Calculated properties

AuGaSe2 (Cc)
functional: vdW-DF3-opt2
calculated largest spacing between adjacent energy levels near the Fermi level: 0.929 eV
calculated energy separation between the highest filled and lowest empty states: 0.929 eV

Ba3 Bi1 O9 Rh2 (P$\bar{3}$m1, trigonal), neutral Bi self-interstitial (Bi$_\text{i}$), calculated in a cell of 30 atoms
functional: hybrid DFT (HSE06)
calculated largest spacing between adjacent energy levels near the Fermi level: 0.280 eV
calculated energy separation between the highest filled and lowest empty states: 0.000 eV
net magnetic moment of the simulation cell (spin only): 3 μ_B
maximum spin magnetic moment on a single atom: 0.796 μ_B

Ni2GeO4 (Fd-3m), Au substituting for Ge, 1 in 4
functional: hybrid DFT (HSE06)
remark: doubtful
calculated largest spacing between adjacent energy levels near the Fermi level: 1.394 eV
calculated energy separation between the highest filled and lowest empty states: 0.000 eV
net magnetic moment of the simulation cell (spin only): 13 μ_B
maximum spin magnetic moment on a single atom: 1.684 μ_B

Cd4 Hg1 S4 Te1 (Cm, monoclinic), Sb incorporated on the S sublattice (SbS) (site 3 of 4), substituted fraction x = 1/12
functional: hybrid DFT (HSE06)
calculated largest spacing between adjacent energy levels near the Fermi level: 0.865 eV
calculated energy separation between the highest filled and lowest empty states: 0.000 eV

Cd1 K2 Sn1 (Cmcm, orthorhombic), neutral Cd self-interstitial (Cd$_\text{i}$), calculated in a cell of 32 atoms
functional: HSE12s
remark: doubtful
calculated largest spacing between adjacent energy levels near the Fermi level: 0.222 eV
calculated energy separation between the highest filled and lowest empty states: 0.222 eV

Tl$_{2}$Pt$_{2}$O$_{7}$ pyrochlore, Cd incorporated on the Tl sublattice (CdTl), substituted fraction x = 1/8
functional: hybrid DFT (HSE06)
calculated largest spacing between adjacent energy levels near the Fermi level: 1.792 eV
calculated energy separation between the highest filled and lowest empty states: 0.000 eV

3R β-CuCNS (R3m, rhombohedral)
functional: BLYP
calculated largest spacing between adjacent energy levels near the Fermi level: 2.234 eV
calculated energy separation between the highest filled and lowest empty states: 2.234 eV
lab value: band gap = 3.6 eV (beta, hexagonal (rhombohedral), powder, UV-visible absorption)

2H-silver aluminate, Pb incorporated on the Al sublattice (PbAl), substituted fraction x = 1/8
functional: hybrid DFT (HSE06)
calculated largest spacing between adjacent energy levels near the Fermi level: 1.575 eV
calculated energy separation between the highest filled and lowest empty states: 0.000 eV
lab value: undoped AgAlO2 (orthorhombic β, Pna21): band gap = 2.95 eV

CsRbCd2P2 (P-3m1), C substituting for P, 1 in 8
functional: DFT (r2SCAN)
remark: doubtful: the moment doesn't fit the electron count, so bands are partly filled on this k-mesh
calculated largest spacing between adjacent energy levels near the Fermi level: 0.358 eV
calculated energy separation between the highest filled and lowest empty states: 0.000 eV

Ti5Pt5Ge3Si2 (Cm), P substituting for Si (site 2 of 2), 1 in 6
functional: r2SCAN+rVV10
calculated largest spacing between adjacent energy levels near the Fermi level: 0.975 eV
calculated energy separation between the highest filled and lowest empty states: 0.000 eV

CuPN2 (I-42d)
functional: r2SCANh
calculated largest spacing between adjacent energy levels near the Fermi level: 2.982 eV
calculated energy separation between the highest filled and lowest empty states: 2.982 eV

two-layer pseudowollastonite (calcium metasilicate), vanadium incorporated on the Si sublattice (site 1 of 2), substituted fraction x = 1/6
functional: RS-DDH
calculated largest spacing between adjacent energy levels near the Fermi level: 6.022 eV
calculated energy separation between the highest filled and lowest empty states: 6.022 eV
net magnetic moment of the simulation cell (spin only): 1 μ_B
maximum spin magnetic moment on a single atom: 0.780 μ_B

Ba6 Ni5 O15 (R32, rhombohedral), Au incorporated on the Ni sublattice (AuNi) (site 2 of 3), substituted fraction x = 1/5
functional: AM05
remark: doubtful
calculated largest spacing between adjacent energy levels near the Fermi level: 0.410 eV

boron nitride (F$\bar{4}$3m, cubic), Sb incorporated on the B sublattice (SbB), substituted fraction x = 1/27
functional: mBEEF
calculated largest spacing between adjacent energy levels near the Fermi level: 4.305 eV
calculated energy separation between the highest filled and lowest empty states: 0.000 eV
lab value: undoped BN (cubic, F-43m): band gap = 6.4 eV

B4 Cu1 Li6 O10 (P1, triclinic), neutral Li vacancy (VLi) (site 2 of 6), calculated in a cell of 42 atoms
functional: r2SCAN0
remark: doubtful
calculated largest spacing between adjacent energy levels near the Fermi level: 2.888 eV

calcium pyrotantalate (C2/m, monoclinic), vanadium incorporated on the Ta sublattice, substituted fraction x = 1/6
functional: r2SCANh
calculated largest spacing between adjacent energy levels near the Fermi level: 4.724 eV
calculated energy separation between the highest filled and lowest empty states: 4.724 eV

Al1 Ca1 F6 In1 (P312, trigonal), Cu incorporated on the Ca sublattice (CuCa), substituted fraction x = 1/6
functional: DFT (PBEsol)
calculated largest spacing between adjacent energy levels near the Fermi level: 3.592 eV
calculated energy separation between the highest filled and lowest empty states: 0.410 eV

monazite-type calcium selenate (P2$_{1}$/c, monoclinic), neutral O vacancy (VO) (site 1 of 4), calculated in a cell of 24 atoms
functional: B3LYP
calculated largest spacing between adjacent energy levels near the Fermi level: 5.261 eV
calculated energy separation between the highest filled and lowest empty states: 5.261 eV

silver antimonate (C2/m, monoclinic), neutral O vacancy (VO) (site 2 of 2), calculated in a cell of 30 atoms
functional: DFT (r2SCAN)
calculated largest spacing between adjacent energy levels near the Fermi level: 1.174 eV
calculated energy separation between the highest filled and lowest empty states: 1.174 eV
lab value: undoped AgSbO3 (phase not stated): band gap = 2.58 eV

Hf1 S4 Sn1 (P3m1, trigonal)
functional: HSE06+D3(BJ)
calculated largest spacing between adjacent energy levels near the Fermi level: 1.795 eV
calculated energy separation between the highest filled and lowest empty states: 1.795 eV

P2 Se6 Tl1 Y1 (P2$_{1}$, monoclinic)
functional: DSH
calculated largest spacing between adjacent energy levels near the Fermi level: 2.441 eV
calculated energy separation between the highest filled and lowest empty states: 2.441 eV

fergusonite yttrium tantalate (C2/c, monoclinic), Ru incorporated on the Ta sublattice (RuTa), substituted fraction x = 1/4
functional: DD-r2SCANH
calculated largest spacing between adjacent energy levels near the Fermi level: 3.496 eV
calculated energy separation between the highest filled and lowest empty states: 3.496 eV
net magnetic moment of the simulation cell (spin only): 3 μ_B
maximum spin magnetic moment on a single atom: 2.110 μ_B
lab value: undoped YTaO4 (C2/c): band gap = 5.0 eV (transmittance)

HfS3 (P21/m), Ti substituting for Hf, 1 in 8
functional: HISS
calculated largest spacing between adjacent energy levels near the Fermi level: 2.241 eV
calculated energy separation between the highest filled and lowest empty states: 2.241 eV
lab value: undoped HfS3 (ZrSe3 type, P21/m): optical gap = 2.8 eV (optical absorption)

As2 Ba2 Ge1 (P2$_{1}$/c, monoclinic), S incorporated on the As sublattice (SAs) (site 2 of 2), substituted fraction x = 1/16
functional: hybrid DFT (HSE06)
remark: doubtful: a missing or small moment may come from starting with too little spin, or none
calculated largest spacing between adjacent energy levels near the Fermi level: 0.796 eV
calculated energy separation between the highest filled and lowest empty states: 0.000 eV

Hf2 S5 Se1 Ti1, atomically thin sheet
functional: sX-LDA
calculated largest spacing between adjacent energy levels near the Fermi level: 1.127 eV
calculated energy separation between the highest filled and lowest empty states: 1.127 eV

Ca3 In1 Na3 P4 (P6$_{3}$mc, hexagonal), Tl incorporated on the In sublattice (TlIn), substituted fraction x = 1/4
functional: DFT-LDA
calculated largest spacing between adjacent energy levels near the Fermi level: 0.738 eV
calculated energy separation between the highest filled and lowest empty states: 0.738 eV

As2 Cd1 Sr2 (Cmc2$_{1}$, orthorhombic), neutral Cd vacancy (VCd), calculated in a cell of 30 atoms
functional: hybrid DFT (HSE06)
calculated largest spacing between adjacent energy levels near the Fermi level: 1.246 eV
calculated energy separation between the highest filled and lowest empty states: 0.000 eV

Cu2MoSe4 (I-42m)
functional: vdW-DF2
calculated largest spacing between adjacent energy levels near the Fermi level: 0.864 eV
calculated energy separation between the highest filled and lowest empty states: 0.864 eV

Ag1 Cu2 P1 S4 (Pmn2$_{1}$, orthorhombic)
functional: r2SCAN+SOC
calculated largest spacing between adjacent energy levels near the Fermi level: 1.521 eV
calculated energy separation between the highest filled and lowest empty states: 1.521 eV

Bi1 Cs1 F6 Rb2 (R3, rhombohedral)
functional: hybrid DFT (HSE06)
calculated largest spacing between adjacent energy levels near the Fermi level: 6.201 eV
calculated energy separation between the highest filled and lowest empty states: 6.201 eV

Bi4 Cu3 La3 (I$\bar{4}$3d, cubic), Sb incorporated on the Bi sublattice (SbBi), substituted fraction x = 1/16
functional: DD-r2SCANH+SOC
calculated largest spacing between adjacent energy levels near the Fermi level: 0.425 eV
calculated energy separation between the highest filled and lowest empty states: 0.425 eV

O16 Pb1 Si2 Sn11 (Pmm2, orthorhombic)
functional: LC-ωPBE
calculated largest spacing between adjacent energy levels near the Fermi level: 6.635 eV
calculated energy separation between the highest filled and lowest empty states: 6.635 eV